Computed values

Calculations on hexagonal La3MnBi5 (space group P63/mcm) with r2SCAN+rVV10 yield a ΔEf of -0.85 eV atom⁻¹.

With DFT-r2SCAN, we obtain for tetragonal zirconium orthosilicate (ZrSiO4) (space group I41/amd) a V/N of 10.9 A^3/atom. In experiments on ZrSiO4 (I41/amd), the volume is 10.95 Å³/atom (diffraction).